Simulation summary

Q: What does LDA give for Li incorporated on the Si sublattice (Li_{Si}) (site 1 of 2) in 4H-silicon carbide (on 1 of 16 sublattice sites) (remark: doubtful: the moment doesn't fit the electron count, so bands are partly filled on this k-mesh)?
A: The theoretical widest DOS gap near the Fermi level E_F is 1.116 eV and the theoretical HOMO-LUMO energy gap ΔE_HL is 0.000 eV.
Experiment gives undoped SiC (4H, P63mc) a band gap of 3.3 eV (approximate).

Task: estimate the r2SCAN-L result for the neutral Sn vacancy (V_{Sn}) in SnGeSi4N8 in I-4, No. 82 (56-atom supercell) (remark: doubtful).
Answer: theoretical widest DOS gap near the Fermi level E_F 1.709 eV

Task: estimate the PBE0 result for Si incorporated on the Sn sublattice (Si_{Sn}) in Mg2Sn2GeO8 in C2/m, No. 12 (on 1 of 4 sublattice sites).
Answer: theoretical widest DOS gap near the Fermi level E_F 5.201 eV and theoretical HOMO-LUMO energy gap ΔE_HL 5.201 eV

Q: What does TM give for LiNbO3-type zinc metatitanate?
A: The theoretical widest DOS gap near the Fermi level E_F is 3.082 eV and the theoretical HOMO-LUMO energy gap ΔE_HL is 3.082 eV.
Measurements on ZnTiO3 (R-3) find a band gap of 3.06 eV.

Q: What does HISS give for β-cristobalite SiO2 in I-42d?
A: The theoretical widest DOS gap near the Fermi level E_F is 8.551 eV and the theoretical HOMO-LUMO energy gap ΔE_HL is 8.551 eV.
When SiO2 (quartz, P3121) is measured, the band gap is 9.0 eV (approximate).

Task: estimate the r2SCAN+D3(BJ) result for Zn incorporated on the Sb sublattice (Zn_{Sb}) (5-fold site) in orthorhombic antimony sulfide (on 1 of 16 sublattice sites).
Answer: theoretical widest DOS gap near the Fermi level E_F 1.422 eV and theoretical HOMO-LUMO energy gap ΔE_HL 0.000 eV
Measurements on undoped Sb2S3 (Pnma) find a band gap of 1.7 eV (0 K).

Task: estimate the GGA-PBEsol result for Pt incorporated on the Y sublattice (Pt_{Y}) in wakefieldite (yttrium orthovanadate) (on 1 of 6 sublattice sites) (remark: doubtful).
Answer: theoretical widest DOS gap near the Fermi level E_F 1.803 eV
In experiments on undoped YVO4 (I41/amd), the band gap is 3.78 eV (optical absorption).

Q: What does DD-r2SCANH give for Cd incorporated on the In sublattice (Cd_{In}) (site 3 of 3) in InAlPSb in Pmm2, No. 25 (on 1 of 6 sublattice sites)?
A: The theoretical widest DOS gap near the Fermi level E_F is 0.549 eV and the theoretical HOMO-LUMO energy gap ΔE_HL is 0.000 eV.

Q: What does HSE give for the bismuth indium selenide Bi3InSe6 in P21/m, No. 11?
A: The theoretical widest DOS gap near the Fermi level E_F is 0.975 eV and the theoretical HOMO-LUMO energy gap ΔE_HL is 0.975 eV.
As measured, Bi1.5In0.5Se3 (alloy, R-3m) has a band gap of 0.6 eV (film, optical).

Task: estimate the GGA-PBEsol result for a neutral Ag vacancy (site 2 of 2) in Ag3CuI4 in I-42m (32-atom cell).
Answer: theoretical widest DOS gap near the Fermi level E_F 1.260 eV and theoretical HOMO-LUMO energy gap ΔE_HL 0.000 eV

Q: What does MS-B86bl give for the neutral Al vacancy (V_{Al}) (site 1 of 3) in Al7P4Sb3 in R3, No. 146 (42-atom supercell)?
A: The theoretical widest DOS gap near the Fermi level E_F is 1.292 eV and the theoretical HOMO-LUMO energy gap ΔE_HL is 0.000 eV.

Task: estimate the r2SCAN+D3(BJ) result for As incorporated on the Te sublattice (As_{Te}) in NbTeBr3 in P2/c, No. 13 (on 1 of 8 sublattice sites).
Answer: theoretical widest DOS gap near the Fermi level E_F 0.432 eV and theoretical HOMO-LUMO energy gap ΔE_HL 0.432 eV

Task: estimate the HLE17 result for Al7P3As4 in Cm.
Answer: theoretical widest DOS gap near the Fermi level E_F 2.538 eV and theoretical HOMO-LUMO energy gap ΔE_HL 2.538 eV

Q: What does HSE give for Sn2Ge11Si3 in Pm, No. 6?
A: The theoretical widest DOS gap near the Fermi level E_F is 0.371 eV and the theoretical HOMO-LUMO energy gap ΔE_HL is 0.371 eV.

Task: estimate the HSE result for the neutral O vacancy (V_{O}) (site 1 of 3) in strontium titanium lead oxide Sr2TiPbO6 in P21/c, No. 14 (40-atom supercell).
Answer: theoretical widest DOS gap near the Fermi level E_F 2.448 eV and theoretical HOMO-LUMO energy gap ΔE_HL 2.448 eV

Task: estimate the GGA-PBEsol result for Se incorporated on the Cl sublattice (Se_{Cl}) (site 5 of 6) in lithium silver manganese chloride Li2AgMnCl6 in P1, No. 1 (16.7% Se-doped) (remark: doubtful).
Answer: theoretical widest DOS gap near the Fermi level E_F 0.401 eV

Q: What does r2SCAN+rVV10 give for Ta incorporated on the Cu sublattice (Ta_{Cu}) in wurtz-stannite Cu2CdSiS4 (on 1 of 8 sublattice sites)?
A: The theoretical widest DOS gap near the Fermi level E_F is 0.871 eV and the theoretical HOMO-LUMO energy gap ΔE_HL is 0.000 eV.
As measured, undoped Cu2CdSiS4 (orthorhombic, Pmn21) has a band gap of 2.45 eV.

Task: estimate the CAM-B3LYP result for RbCl in R3m.
Answer: theoretical widest DOS gap near the Fermi level E_F 8.924 eV and theoretical HOMO-LUMO energy gap ΔE_HL 8.924 eV
Measurements on RbCl (NaCl type, Fm-3m) find a band gap of 8.2 eV.

Q: What does SG4 give for Si incorporated on the Al sublattice (Si_{Al}) in GaAlS2Se in Cm, No. 8 (on 1 of 6 sublattice sites)?
A: The theoretical widest DOS gap near the Fermi level E_F is 1.252 eV and the theoretical HOMO-LUMO energy gap ΔE_HL is 0.000 eV.

Q: What does HSE give for the neutral N vacancy (V_{N}) (next to 2 Al and 2 In) in indium aluminum nitride InAl4N5 in Imm2, No. 44 (50-atom supercell)?
A: The theoretical widest DOS gap near the Fermi level E_F is 2.420 eV, the theoretical HOMO-LUMO energy gap ΔE_HL is 1.112 eV, the net spin magnetic moment per cell is 1 μB and the maximum local spin moment is 0.043 μB.
Experiment gives Al0.8In0.2N (alloy, P63mc) a band gap of 4.24 eV (film, along c, 300 K, spectroscopic ellipsometry).

Q: What does r2SCAN+rVV10 give for P incorporated on the Se sublattice (P_{Se}) in skippenite (Bi2Se2Te) in R-3m, No. 166 (on 1 of 14 sublattice sites)?
A: The theoretical widest DOS gap near the Fermi level E_F is 0.865 eV and the theoretical HOMO-LUMO energy gap ΔE_HL is 0.000 eV.
Experimentally, undoped Bi2Se2Te (alloy, R-3m) has a band gap of 0.25 eV (ARPES at 10-80 K).

Task: estimate the HSE result for a neutral Mg vacancy (next to 3 S and 1 Se) in Mg3Cd5S6Se2 in Cm (32-atom cell) (remark: doubtful: the k-mesh, or the interpolation on it, may be too coarse).
Answer: theoretical widest DOS gap near the Fermi level E_F 2.439 eV

Task: estimate the HSE result for a neutral Zn-on-Cd antisite (site 1 of 5) in Mg2Cd5ZnS8 in Cm (32-atom cell).
Answer: theoretical widest DOS gap near the Fermi level E_F 2.792 eV and theoretical HOMO-LUMO energy gap ΔE_HL 2.792 eV

Task: estimate the HSE result for Bi incorporated on the Zn sublattice (Bi_{Zn}) in strontium zinc sulfide Sr2ZnS3 in Pnma, No. 62 (on 1 of 8 sublattice sites).
Answer: theoretical widest DOS gap near the Fermi level E_F 1.893 eV and theoretical HOMO-LUMO energy gap ΔE_HL 0.000 eV